DFT results

At the optB88-vdW level, a sheet of monoclinic SnPtSe4 [C2/m, no. 12] (2 layers) shows an electron affinity of 5.08 eV.

At the DFT (PBE) level, rhombohedral MgSnBi2 (11-20) [R3m, no. 160] (4.8 Å film) shows a mean distance to the nearest neighbour of 2.864 Å, a distance between the film's outermost nuclei of 3.556 Å and a shortest distance between two atoms of 2.849 Å.

At the HSE06@PBE level, tetragonal SnSiGe2 (110) [I-42d, no. 122] (4.2 Å film, hydrogen-capped) shows a theoretical band gap of 2.56 eV.

In the lab, FeGa (R-3m) shows a volume of 13.33 Å³/atom (diffraction). At the PET-OMat-S (machine-learned potential) level, cubic FeGa [Pm-3m, no. 221] shows a volume of 12.1 Å³/atom.

According to r²SCAN+rVV10, ilmenite-type NaBiO3 (11-20) (5.6 Å film) has an electron affinity of 5.45 eV.

According to rev-vdW-DF2, monoclinic SnPtS2Se2 [P2/m, no. 10] has a volume of 21.9 Å³/atom.

When Bi2Pd (C2/m) is measured, the volume is 24.95 Å³/atom (diffraction). According to DFT (PBE), monoclinic Bi2Pd has a volume of 26.2 Å³/atom.

At the DFT (PBEsol) level, tetragonal MnFe3Ni2 [P4/mmm, no. 123] (remark: doubtful) shows a density of states within about 0.4 eV of the Fermi level of 1.051 states/eV per atom, a spin polarisation near the Fermi level of -8.57 % and a largest spin moment on one atom of 2.462 μB.